Calculated properties

rVV10 predicts that the (100) face of hafnium oxide (HfO2) in Pca21 (film thickness 10.4 Å) has an ionization potential of 7.31 eV. rVV10 gives an isolated sheet of rhombohedral boron nitride (layer count 2) (remark: doubtful) an ionization potential of 5.76 eV. DFT-r2SCAN gives the (11-20) face of copper indium diselenide (CuInSe2) in R3m (film thickness 4.1 Å) an ionization potential of 5.41 eV. In experiments on CuInSe2 (I-42d), the ionisation energy is 5.65 eV (single crystal, (011) face, photoelectron spectroscopy). DFT-PBE gives a (110) film of AlSb (about 13 Å thick) an ionization potential of 4.82 eV. DFT-PBE predicts that the (110) surface of Pb3Se2Te in I4/mmm (6.2 Å film) has an ionization potential of 4.26 eV. PBE+D3(BJ) gives the (11-20) face of Ba2OS in R-3m (film thickness 8.3 Å) an ionization potential of 3.08 eV. DFT-HSE06 predicts that a (11-20)-oriented slab of CaMg2Bi2 (approx. thickness 10 Å, As instead of the outermost Bi) has an ionization potential of 4.16 eV. DFT-PBE predicts that the (010) face of barium disulfide (BaS2) in C2/c (film thickness 7.2 Å) has an ionization potential of 3.56 eV. HSE06@PBE gives the (001) face of KSbS2 in C2/c (film thickness 8.9 Å) an ionization potential of 5.13 eV. DFT-r2SCAN gives the (010) face of InGaAlAs3 in Imm2 (film thickness 8.2 Å) an ionization potential of 5.27 eV. DFT-PBE gives the (001) face of Pb3SSe2 in Immm (film thickness 19.6 Å) an ionization potential of 4.51 eV. PBE+D3(BJ) gives the (110) face of zinc blende mercury selenide (film thickness 6.6 Å) an ionization potential of 5.36 eV. In the lab, HgSe (F-43m) shows an ionisation energy of 5.8 eV (photoelectric threshold). DFT-PBE predicts that the (100) surface of Ga2AlNAs2 in I-4m2 (3.8 Å film) has an ionization potential of 4.86 eV. WC gives a (11-20) film of Y2ScAlO6 (about 8 Å thick) an ionization potential of 6.08 eV. DFT-PBE predicts that the (11-20) face of bismuth antimonide (BiSb) in R3m (film thickness 11.2 Å) has an ionization potential of 4.42 eV. DFT-r2SCAN gives the (11-20) face of SnSi3 in P3m1 (H-capped slab of thickness 4.0 Å) an ionization potential of 5.66 eV. HSE06@PBE predicts that the (100) face of Ga2AlSb3 in Imm2 (film thickness 8.8 Å) has an ionization potential of 4.92 eV. PBE+D4 gives the (010) surface of Au2O3 in Fdd2 (6.4 Å film) an ionization potential of 6.49 eV. r2SCAN+D3(BJ) predicts that the (100) surface of In2S2Se in C2 (4.9 Å film) has an ionization potential of 6.28 eV. PBE+D3(BJ) predicts that the (11-20) face of Si2GeSn in R3m (H-capped slab of thickness 6.2 Å) has an ionization potential of 4.72 eV. BLYP gives the (11-20) face of In2Ga2AlSb5 in R3m (film thickness 4.5 Å) an ionization potential of 4.46 eV. PBE+D3(BJ) predicts that the (110) face of aluminum nitride (AlN) in Fm-3m (film thickness 5.7 Å) has an ionization potential of 4.60 eV. Measurements on AlN (P63mc) find an ionisation energy of 9.5 eV (air-exposed epitaxial film, unchanged after sputter and anneal, synchrotron ARUPS). DFT-PBE gives the (11-20) face of Y3In2N5 in R-3m (film thickness 5.2 Å) an ionization potential of 3.48 eV. DFT-PBE gives the (010) surface of LaTaO4 in Cmc21 (22.5 Å film) an ionization potential of 6.11 eV.